Computed values

HSE gives Ga-site Zn in Y3GaS6 (space group Cmc21) (on 1 of 4 sublattice sites) a calculated largest Eg near the Fermi energy of 2.917 eV and a calculated electronic gap between occupied and empty levels of 0.000 eV. Experimentally, undoped Y3GaS6 (Cmc21) has a band gap of 2.88 eV (powder, optical absorption edge).
r²SCAN gives ordered Ba0.75Sr0.25CaSn (space group Pm) a hole effective mass (harmonic mean over directions) of 0.432 mₑ and an energy relative to the composition-weighted average of BaCaSn and SrCaSn in their Pnma forms of 2.862 meV/atom.
HSE predicts that a neutral Ba monovacancy in BaZnIn3 (space group I4mm) (25-atom host supercell) has an average DOS within approximately ±0.4 eV of the Fermi level of 0.365 states/eV per atom.
HSE gives ordered Cs3PSe2.5S0.5 (space group Cm) a mean atomic volume of 39 Å^3/atom.
SOGGA gives NpNi2Ge2 (space group I4/mmm) (remark: not the ground state) an average DOS within approximately ±0.2 eV of the Fermi level of 2.104 states/eV per atom, a spin polarization near the Fermi level of 58.05 % and a maximum site-projected spin moment of 3.482 μB.
LDA gives ScHfN2 (space group P4/mmm) an average DOS within approximately ±0.4 eV of the Fermi level of 0.224 states/eV per atom.
r²SCAN predicts that a neutral N vacancy (site 2 of 2) in MoNCl3 (space group P-1) (40-atom cell) has a total magnetic moment per cell of 3 μB.
M06-HF predicts that chalcopyrite CuGaS2 has a calculated electronic band gap of 8.2 eV. In the lab, it shows a band gap of 2.38 eV (chalcopyrite, 298 K).
r²SCAN gives TaRu3Si2 (space group P4/mmm) a unit-cell parameter a of 2.918 angstrom and a unit cell dimension c of 9.460 angstrom.
GGA-PBEsol gives rhombohedral NdOF a total magnetic moment per atom of 1.0 μB/atom.
rVV10 predicts that TaW2S4Se2 (space group Cm) has an average DOS within approximately ±0.4 eV of the Fermi level of 0.327 states/eV per atom.
r²SCAN predicts that O substituting for S (6-fold site) in Nb3S4 (space group P63/m) (1 in 16) (remark: doubtful) has an energy of substitution of -0.5 eV.
r²SCAN predicts that UNiB4 (space group I4/mmm) has an average DOS within approximately ±0.4 eV of the Fermi level of 0.645 states/eV per atom, a spin polarization near the Fermi level of 38.55 % and a maximum site-projected spin moment of 1.859 μB.
PBEsol+DMFT gives a neutral Se monovacancy in spinel HgCr2Se4 (28-atom host supercell) a largest persistent d-electron local moment in the paramagnet of 3.377 μB and a largest instantaneous d-shell magnetic moment of 3.580 μB.
HSE06+D3(BJ) gives S-site Cl (next to 1 Mo and 2 Ti) in TiMo3S2Se6 (space group Cm) (on 1 of 4 sublattice sites) an average DOS within approximately ±0.4 eV of the Fermi level of 0.140 states/eV per atom.
HSE predicts that ordered Hf0.5Zr0.5O2(110) (space group I41/amd) (thickness t = 3.6 Å) has a valence band maximum below the vacuum level of 6.8 eV.
MACE-MPA-0 (machine-learned potential) predicts that MgZn5B2N6 (space group I4/mmm) has a highest Gamma-point phonon wavenumber of the calculated cell of 1715 cm^-1 and an energy relative to the composition-weighted average of Mg3BN3 and Zn3BN3 in their P4/mmm forms of -2.644 meV/atom.
HISS+SOC predicts that CsAc2F7(100) (space group Cmmm) (thickness t = 15.5 Å) has a calculated electronic band gap of 8.1 eV.
r2SCAN0 predicts that Nb substituting for W (next to 6 Se) in W3MoSe3Te5 (space group P3m1) (1 in 9) has a calculated largest Eg near the Fermi energy of 0.281 eV and a calculated electronic gap between occupied and empty levels of 0.000 eV.
GGA-PBEsol gives ordered Cd0.25Mg0.25Hg0.5S0.75Se0.25 (space group Pm) (remark: doubtful: the gap is so narrow that the bands may be inverted) a hole effective mass (harmonic mean over directions) of 0.137 mₑ.
r²SCAN gives ordered ZnS0.2Se0.6Te0.2(11-20) (space group R3m) (thickness t = 6.0 Å) a valence band maximum below the vacuum level of 5.9 eV.
GGA-PBEsol predicts that a neutral Rb monovacancy (6-fold site) in Rb4IrO4 (space group C2/m) (36-atom host supercell) has a total magnetic moment per cell of 11 μB and a maximum site-projected spin moment of 1.206 μB.
LDA predicts that the (100) surface of Nb2Fe (space group I4/mcm) (12.0 Å film) (remark: doubtful: it includes the strain energy of another functional's geometry) has a specific surface energy of 3.0 J m⁻².
r2SCAN+SOC gives Sn-site Ga in NiAs-type SnCu (on 1 of 16 sublattice sites) an energy of substitution of 0.0 eV.
r²SCAN gives BiO2(001) (space group C2/c) (thickness t = 11.9 Å) a mean nearest-neighbor separation of 2.096 angstrom, a distance between the top and bottom atomic planes of the slab of 11.42 angstrom and a separation of the closest pair of atoms of 2.055 angstrom.
rVV10 gives an isolated sheet of MoTe2 (space group P-6m2) (3L) a cleaving energy of 0.5 J m⁻².
HSE gives Cs2TlMnCl6 (space group Fm-3m) (remark: doubtful: it includes the strain energy of another functional's geometry) a formation enthalpy of -1.6 eV per atom.
GGA-PBEsol predicts that Ta4VMn5 (space group P4/mmm) has a stiffness matrix element C33 of 497.3 GPa, a stiffness matrix element C44 of 80.53 GPa, a Poisson's ratio (Voigt–Reuss–Hill average) of 0.309, a longitudinal wave velocity of the polycrystalline aggregate of 5.606 km s⁻¹, an aggregate shear-wave velocity VS of 2.949 km s⁻¹ and a Debye temperature from elastic constants of 413.4 K.
HSE predicts that Rb2KRhF6 (space group Fm-3m) has a calculated largest Eg near the Fermi energy of 4.736 eV and a calculated electronic gap between occupied and empty levels of 4.736 eV.
rev-vdW-DF2 predicts that SbSe (space group C2/m) has an average DOS within approximately ±0.4 eV of the Fermi level of 0.221 states/eV per atom.
HSE predicts that Ca-site Ta in K2NiF4-type Ca2SiO4 (on 1 of 10 sublattice sites) has a calculated largest Eg near the Fermi energy of 3.310 eV, a calculated electronic gap between occupied and empty levels of 1.924 eV and a total magnetic moment per cell of 3 μB.
GGA-PBEsol predicts that KHSe3 (space group P-1) has a unit-cell parameter a of 6.325 angstrom, a cell length b of 6.420 angstrom, a unit cell dimension c of 6.476 angstrom, a density ρ of 3.611 g/cc, a mean nearest-neighbor separation of 2.227 angstrom and a separation of the closest pair of atoms of 1.502 angstrom.